{"formula": "Hf2CoAu", "sg": "P2_1/m", "case": "(010) slab, slab thickness = 8.3 Å", "xc": "DFT (r2SCAN)", "surface formation energy [J m⁻²]": 2.06}
{"formula": "Bi2Se2Te", "sg": "Immm", "case": "(100) slab, slab thickness = 8.5 Å", "xc": "DFT (LDA)", "remark": "doubtful: it includes the strain energy of another functional's geometry", "surface formation energy [J m⁻²]": 0.34}
{"formula": "K2HfTaO6", "sg": "Fm-3m", "case": "Y substituting for K, 1 in 8", "xc": "TM", "density of electronic states g(E) within roughly 0.4 eV on either side of the Fermi level [states/eV per atom]": 0.354}
{"formula": "Sb3Se2", "sg": "R-3m", "xc": "DFT (LDA)", "density of electronic states g(E) within roughly 0.4 eV on either side of the Fermi level [states/eV per atom]": 0.521}
{"formula": "NiSnSb", "sg": "R-3m", "case": "(0001) slab, slab thickness = 7.0 Å", "xc": "DFT-PBEsol", "theoretical bandgap [eV]": 0.00}
{"formula": "Ruddlesden-Popper Sr3Fe2O7", "xc": "r2SCAN+rVV10", "density of electronic states g(E) within roughly 0.4 eV on either side of the Fermi level [states/eV per atom]": 0.136, "spin polarisation of the electronic states near the Fermi level [%]": 48.79, "largest atomic spin magnetic moment [μB]": 3.313, "expt.": "ordered moment = 3.58 μB (for Fe, give or take 0.11, the in-plane moment of an elliptical helix, smaller along c, at 10 K, by neutron diffraction, on a single crystal)"}
{"formula": "Mg7Sc7P2Se12", "sg": "P1", "case": "dopant pair: middle", "xc": "DFT-PBEsol", "density of electronic states g(E) within roughly 0.4 eV on either side of the Fermi level [states/eV per atom]": 0.484}
{"formula": "Mg4GaSn5", "sg": "P4/mmm", "case": "(101) surface, 9.9 Å film", "xc": "WC", "workfunction [eV]": 3.52}
{"formula": "tetragonal scheelite BiVO4", "case": "Ir on the vanadium site, 1 of 4 replaced", "xc": "DFT (r2SCAN)", "M_tot per cell [μB]": 2}
{"formula": "Ba5SrMg4", "sg": "P4/mmm", "xc": "DFT (r2SCAN)", "unit-cell edge length a [angstrom]": 4.386, "cell parameter along the c axis [angstrom]": 23.94}
{"formula": "KTaN2", "sg": "I-42d", "case": "(110) slab, slab thickness = 8.2 Å", "xc": "hybrid DFT (HSE06)", "theoretical bandgap [eV]": 1.82, "expt.": "bulk KTaN2 (Pbca): band gap = 2.5 eV (powder, diffuse reflectance)"}
{"formula": "Cd4AsSe2I", "sg": "I-4", "xc": "DFT (r2SCAN)", "formation energy per atom [eV/atom]": -0.59}
{"formula": "PbRu2O6", "sg": "P-31m", "case": "neutral Pb on the Ru site, calculated in a cell of 27 atoms", "xc": "PBE0", "remark": "doubtful: a missing or small moment may come from starting with too little spin, or none", "M_tot per cell [μB]": 0.250, "largest atomic spin magnetic moment [μB]": 0.495}
{"formula": "SrMgHfPt2", "sg": "I-4m2", "case": "(100) surface, 6.5 Å film", "xc": "DFT (r2SCAN)", "workfunction [eV]": 3.47}
{"formula": "K2ZnF4", "sg": "I4/mmm", "case": "S substituting for F (6-fold site), 1 in 20", "xc": "DFT-PBEsol", "substitutional energy [eV]": 5.62}
{"formula": "BiSeO", "sg": "I4/mmm", "xc": "hybrid DFT (HSE06)", "theoretical widest gap in the density of states around EF [eV]": 1.042, "theoretical occupied-unoccupied gap [eV]": 1.042}
{"formula": "Ti2NbB4", "sg": "Immm", "case": "Zr substituting for Nb, 1 in 5", "xc": "MS-PBEl", "remark": "doubtful: it includes the strain energy of another functional's geometry", "substitutional energy [eV]": -0.08}
{"formula": "CaSc4NiO8", "sg": "R3m", "case": "F on the O site (next to 1 Ni and 3 Sc), 1 of 16 replaced", "xc": "DFT-PBEsol", "M_tot per cell [μB]": 3, "largest atomic spin magnetic moment [μB]": 1.485}
{"formula": "W3Mo3Al2", "sg": "Pmm2", "case": "Mn on the W site (site 1 of 2), 1 of 12 replaced", "xc": "DFT (r2SCAN)", "density of electronic states g(E) within roughly 0.4 eV on either side of the Fermi level [states/eV per atom]": 0.442}
{"formula": "VW4Sn", "sg": "Amm2", "xc": "DFT (r2SCAN)", "density of electronic states g(E) within roughly 0.4 eV on either side of the Fermi level [states/eV per atom]": 0.654, "E_mix (ref. V5Sn and W5Sn, both Cmmm) [meV atom⁻¹]": 10.55}
{"formula": "Cd3S2Te", "sg": "P6_3mc", "case": "(10-10) slab, slab thickness = 11.1 Å", "xc": "DFT (LDA)", "remark": "doubtful: it includes the strain energy of another functional's geometry", "surface formation energy [J m⁻²]": 0.32}
{"formula": "Z-phase TaCrN", "sg": "P4/nmm", "xc": "PBEsol+DMFT", "highest long-lived on-site d-electron moment in the paramagnetic (PM) phase [μB]": 0.103, "largest instantaneous d-shell magnetic moment [μB]": 1.873, "quasiparticle mass enhancement": 1.190}
{"formula": "Ir2NiGa", "sg": "Fm-3m", "xc": "DFT-PBEsol", "density of electronic states g(E) within roughly 0.4 eV on either side of the Fermi level [states/eV per atom]": 1.004, "spin polarisation of the electronic states near the Fermi level [%]": -18.36, "largest atomic spin magnetic moment [μB]": 0.740}
{"formula": "La2Ag4ZnGa3", "sg": "P-4m2", "case": "neutral La vacancy, 30-atom cell, from the pure elements", "xc": "hybrid DFT (HSE06)", "remark": "doubtful: it includes the strain energy of another functional's geometry", "formation enthalpy [eV]": 3.93}
{"formula": "MgHfTi2O7", "sg": "C2", "xc": "hybrid DFT (HSE06)", "theoretical widest gap in the density of states around EF [eV]": 5.617, "theoretical occupied-unoccupied gap [eV]": 5.617}
{"formula": "GdTe3", "case": "Se on the Te site (6-fold site) in a sheet, 1 of 24 replaced", "xc": "hybrid DFT (HSE06)", "density of electronic states g(E) within roughly 0.4 eV on either side of the Fermi level [states/eV per atom]": 0.183, "M_tot per cell [μB]": 55.83, "largest atomic spin magnetic moment [μB]": 7.091}
{"formula": "Ba2YInAg2S2Se4", "sg": "C2/m", "xc": "AM05", "mh* (harmonic average over directions) [m0]": 0.451}
{"formula": "Y5Ga3Ge", "sg": "Cm", "xc": "DFT-PBEsol", "atomic volume [Å^3/atom]": 23.7}
{"formula": "Hf3TiS3Se5", "sg": "Pm", "case": "sheet, 1 layer", "xc": "HSE06+D3(BJ)", "theoretical bandgap [eV]": 1.01}
{"formula": "TiS3", "sg": "P21/m", "case": "Co substituting for Ti, 12.5% Co", "xc": "PBEsol+DMFT", "highest long-lived on-site d-electron moment in the paramagnetic (PM) phase [μB]": 0.084, "largest instantaneous d-shell magnetic moment [μB]": 1.452}
{"formula": "Nb3S4", "sg": "P63/m", "case": "Al substituting for Nb, 1 in 12", "xc": "hybrid DFT (HSE06)", "density of electronic states g(E) within roughly 0.4 eV on either side of the Fermi level [states/eV per atom]": 0.146}
{"formula": "YScMn2CSi2", "sg": "Cm", "xc": "DFT-PBEsol", "magnetic moment [Bohr magnetons per atom]": 0.21}